AM05 predicts that Ni3Pt3Fe2 in P4mm, tetragonal ([001] axis strained uniaxially by -2%) has a magnetization M of 1.13 μB/atom. GGA-PBEsol gives Al8EuCa in Cmmm, orthorhombic a magnetization M of 0.70 μB/atom. r²SCAN gives PtCo10Fe3 in P3m1, trigonal a magnetization M of 1.83 μB/atom. HSE predicts that ZnMnMg2O4 in P4mm, tetragonal (remark: not the ground state) has a magnetization M of 0.62 μB/atom. GGA-PBE predicts that Bi4Pt4GdLa3 in P-43m, cubic (+1.5% strain along the [001] axis, no transverse cell relaxation) has a magnetization M of 0.58 μB/atom. r²SCAN predicts that V2Mg3O8 in Cmce, orthorhombic has a magnetization M of 0.00 μB/atom. BLYP predicts that triphylite (FeLiPO4) ([100] axis strained uniaxially by +1.5%) (remark: not the ground state) has a magnetization M of 0.57 μB/atom. As measured, unstrained FeLiPO4 (orthorhombic olivine, Pnma) has a saturation moment per atom of 0.6286 μB (single crystal, in a saturating field, 5 K, pulsed-field magnetization). PBE+U predicts that CuZnPb2O6 in R3 (remark: doubtful) has a magnetization M of 0.11 μB/atom. GGA-PBEsol predicts that Fe3Ge in Fm-3m, cubic has a magnetization M of 1.29 μB/atom. Experiment gives it a saturation moment per atom of 1.323 μB (saturation magnetisation). r²SCAN gives α-MnSO4 (antiferromagnetic order between adjacent (001) planes) a magnetization M of 0.00 μB/atom. r²SCAN predicts that V2Tl3ScO8 in P-3m1, trigonal has a magnetization M of 0.00 μB/atom. r²SCAN predicts that RuTiPb2O6 in Pmm2, orthorhombic has a magnetization M of 0.20 μB/atom. LAK predicts that VWO4 in P21/c, monoclinic has a magnetization M of 0.50 μB/atom. GGA-PBE gives Cu4Cr2La in I4/mcm, tetragonal a magnetization M of 0.00 μB/atom. r²SCAN predicts that V4ZrBa5O15 in P1, triclinic has a magnetization M of 0.16 μB/atom. LDA (VWN) gives MnPtCoPd in P4mm (remark: not the ground state) a magnetization M of 1.58 μB/atom. r²SCANh predicts that rhombohedral FeF3 in R-3c (+3.38% shear strain between [11-20] and [1-100]) has a magnetization M of 0.00 μB/atom. HSE06@PBE predicts that MoK3Cl6 in Fm-3m, cubic has a magnetization M of 0.30 μB/atom. DFT-LDA predicts that WVSe4 in P-6m2 has a magnetization M of 0.10 μB/atom. GGA-PBEsol gives tetragonal perovskite RuSrO3 in I4/mcm, tetragonal ([100] axis strained uniaxially by -1.2%) a magnetization M of 0.32 μB/atom. In experiments on unstrained RuSrO3 (orthorhombic), the saturation moment per atom is 0.28 μB (low temperature). GGA-PBEsol gives Mn2LiO3 in C2/c, monoclinic (remark: not the ground state) a magnetization M of 1.33 μB/atom. WC predicts that Ni2PdPt in I4/mmm, tetragonal (cell parameters taken from CoPdNi2) has a magnetization M of 0.49 μB/atom. r²SCAN gives Ni2CoFe2 in I4mm, tetragonal a magnetization M of 1.71 μB/atom. LAK predicts that In5RhSm in P4/mmm, tetragonal has a magnetization M of 0.82 μB/atom. GGA-PBEsol gives MnCdO3 in I4/mcm, tetragonal a magnetization M of 0.00 μB/atom. BLYP predicts that FeMn2SnO6 in R3 (remark: not the ground state) has a magnetization M of 1.19 μB/atom. GGA-PBE predicts that WMnBaSiO6 in F-43m, cubic has a magnetization M of 0.40 μB/atom. WC predicts that VMoSe4 in Cmmm, orthorhombic has a magnetization M of 0.06 μB/atom. optB88-vdW predicts that ordered TiCl1.5I1.5 in Amm2, orthorhombic ([100] axis strained uniaxially by -1%) has a magnetization M of 0.00 μB/atom. GGA-PBE predicts that TiRbSSe in Pmm2, orthorhombic has a magnetization M of 0.25 μB/atom. r²SCAN gives Ni2CaK3F9 in P4/mmm, tetragonal a magnetization M of 0.00 μB/atom. LAK predicts that Fe2PtNi in I4/mmm has a magnetization M of 1.75 μB/atom.